DFT results

manganese phosphorus triselenide (MnPSe3) (C2/m, #12), 2D slab, 2 monolayers | LDA | work function Φ: 5.02 eV
manganese(II) sulfide (MnS) (Fm-3m, #225), (001) surface plane, slab thickness = 7.4 Å | LDA (remark: not the ground state) | work function Φ: 4.05 eV
AuPdSn8 (C222, #21), (010) surface plane, slab thickness = 5.9 Å | r2SCAN | work function Φ: 4.24 eV
Al12Mo (Im-3, #204), (001) surface plane, slab thickness = 3.8 Å | PBEsol | work function Φ: 4.22 eV
HfTi2N3 (P-3m1), (10-10) surface, 5.3 Å film | AM05 | work function Φ: 3.68 eV
HfCoNiSi2 (I-4m2), (100) surface, 7.4 Å film | PBEsol | work function Φ: 4.50 eV
rock-salt ScN (Fm-3m), (001) surface, 6.7 Å film | LDA | work function Φ: 3.80 eV
O4Sr2V, (001) slab, thickness ~13 Å, Ca replacing the outermost Sr atoms | PBEsol | work function Φ: 2.59 eV
AuCo (P4/mmm, #123), (110) surface plane, slab thickness = 5.9 Å | r2SCAN | work function Φ: 4.91 eV
AlCNbTi (P-6m2, #187), (11-20) surface plane, slab thickness = 7.6 Å | PBE | work function Φ: 3.44 eV
HfSi2Zr (P21/m, #11), (010) surface plane, slab thickness = 7.5 Å | PBEsol | work function Φ: 3.63 eV
NiW2 (I4/mmm, #139), (101) surface plane, slab thickness = 8.9 Å | RPBE | work function Φ: 3.85 eV
InN5Sc4 (C2/m, #12), (100) surface plane, slab thickness = 18.4 Å | PBEsol | work function Φ: 3.42 eV
sodium iron arsenide (NaFeAs) (P4/nmm, #129), (100) surface plane, slab thickness = 9.7 Å | PBEsol (remark: doubtful) | work function Φ: 3.45 eV [expt.: NaFeAs (P4/nmm): work function 2.45 eV (on the (001) face, by laser photoemission, on a cleaved crystal)]
Ge2Si4W3 (C2/m, #12), (100) surface plane, slab thickness = 17.9 Å | PBEsol | work function Φ: 4.74 eV
antimony triselenide (Sb2Se3), neutral Sb vacancy (3-fold site) in a sheet, 30-atom host supercell | PBE (remark: doubtful) | work function Φ: 5.26 eV
CuS2Zn (P3m1, #156), (11-20) surface plane, slab thickness = 3.8 Å | PBE | work function Φ: 5.76 eV
AlInNSb (R3m, #160), (11-20) surface plane, slab thickness = 5.8 Å | LDA (remark: doubtful) | work function Φ: 4.94 eV
GeSiTi (C2/c, #15), (010) surface plane, slab thickness = 8.4 Å | LDA | work function Φ: 4.72 eV
Ni3Sn-type CdMg3, (10-10) surface plane, slab thickness = 10.9 Å | PBE | work function Φ: 3.60 eV
AuBi2PdSn6 (P2, #3), (001) surface plane, slab thickness = 17.6 Å | LDA | work function Φ: 4.13 eV
C2MoSi (R3m, #160), (11-20) surface plane, slab thickness = 9.3 Å | RPBE | work function Φ: 4.43 eV
CaGeSi (R3m, #160), (11-20) surface plane, slab thickness = 5.9 Å | r2SCAN | work function Φ: 3.64 eV
As4Ta5 (I4/m, #87), (110) surface plane, slab thickness = 13.8 Å | PBEsol | work function Φ: 4.06 eV
chromium tantalate (CrTaO4) (Cmmm, #65), (010) surface plane, slab thickness = 9.8 Å | PBE | work function Φ: 5.24 eV
BiScSe2Te (R3m, #160), 2D slab, 3 monolayers | PBE+D3(BJ) (remark: doubtful) | work function Φ: 5.61 eV
As2NaSn2 (R-3m, #166), (11-20) surface plane, slab thickness = 4.1 Å | r2SCAN+SOC | work function Φ: 4.34 eV
Hf5N6Zr (C2/m, #12), (100) surface plane, slab thickness = 4.8 Å | r2SCAN | work function Φ: 3.72 eV
Al12Ta (Im-3, #204), (001) surface plane, slab thickness = 7.7 Å | PBEsol | work function Φ: 4.21 eV
bcc tungsten, (110) surface plane, slab thickness = 8.9 Å | PBEsol | work function Φ: 4.95 eV [expt.: work function 5.14 eV ((110) face, approximate effective value, recrystallized wire, surface ionization of Na)]
BiPb (Fm-3m, #225), (001) surface plane, slab thickness = 9.6 Å | PBEsol | work function Φ: 4.31 eV
PtNi2Si6 (P-3m1), (11-20) surface, 5.9 Å film | r2SCAN | work function Φ: 5.03 eV